{"compound": "Ge3Si", "space_group": "P-4m2", "system": "+1% uniaxial strain parallel to [001]", "method": "PBEsol", "average volume per atom [Å3/atom]": 22.3}
{"compound": "NbO2 (niobium(IV) oxide)", "space_group": "C2/m", "system": "-4.5% uniaxial strain parallel to [001]", "method": "PET-OMAD-S (machine-learned potential)", "remark": "doubtful: it relaxed to a cell whose proportions differ from the given one's by over 8%", "average volume per atom [Å3/atom]": 12.8, "experimental value": "unstrained NbO2 (I41/a): volume = 11.59 Å³/atom (diffraction)"}